r²SCAN run on Sb1 Te5 (No. 10), +3% biaxial strain in the (001) plane, other dimensions held finished: theoretical band gap = 0.0 eV
PET-MAD-S 1.6 (machine-learned potential) run on Rh1 Sc3 Si2 Y3 (No. 189) finished: G_H = 38.74 GPa, Young's modulus (Voigt–Reuss–Hill average) = 98.70 GPa, elastic constant C11 = 116.8 GPa, elastic constant C12 = 42.76 GPa, elastic constant C13 = 56.76 GPa, elastic constant C33 = 109.3 GPa
HSE06 run on Ag2 Ca3 Zn1 (No. 123) finished: bulk modulus = 33 GPa
HSE06 run on In1 O7 Ta1 Y2 (No. 40) finished: theoretical direct gap E_g,dir = 5.009 eV
HSE12s run on monoclinic barium bismuth oxide (No. 12), -2% biaxial strain in the (001) plane finished: volume = 16 A^3/atom [expt.: unstrained BaBiO3 (C2/m): volume = 16.35 Å³/atom (diffraction)]
HSE06+D3 run on AuC4N3 (Ima2) (remark: without LO-TO splitting) finished: maximum zone-center phonon frequency (no LO-TO splitting) = 2387 cm⁻¹
rVV10 run on In2Se2BrI (Cm), on the lattice of In2Te2BrI finished: lowest optical-branch frequency at the BZ center (negative for an imaginary mode) = 22.46 cm⁻¹
r²SCAN+SOC run on Co1 Sc2 (No. 140) finished: N(E) within ~0.4 eV of E_F = 1.064 states/eV per atom
HSE06 run on chalcopyrite cadmium germanium diphosphide (No. 122), -0.5% uniaxial strain along [001] finished: theoretical direct gap E_g,dir = 1.670 eV, energy difference ΔE with respect to the unstrained lattice = 0.109 meV atom⁻¹, longitudinal stress in uniaxial tension (+) or compression (−) = -0.308 GPa [expt.: unstrained CdGeP2 (chalcopyrite, I-42d): band gap = 1.8 eV (298 K)]
PET-OMat-S+D3(BJ) (machine-learned potential) run on ScI₃ (scandium(III) iodide) (No. 148), -1.5% biaxial strain in the (0001) plane finished: lowest optical-branch frequency at the BZ center (negative for an imaginary mode) = 47.79 cm⁻¹
GGA-PBEsol run on Ba1 Ca1 Sn1 (No. 2) finished: N(E) within ~0.4 eV of E_F = 0.821 states/eV per atom, Γ-point frequency of the computational cell's topmost phonon branch = 162.7 cm⁻¹
r²SCAN run on Rb2ZnGeSe4 (I-42m), -3% biaxial strain in the (100) plane finished: lowest optical-branch frequency at the BZ center (negative for an imaginary mode) = 47.72 cm⁻¹, average electronic part of the relative permittivity = 5.031, long-wavelength refractive index n_∞ averaged over polarisation directions = 2.243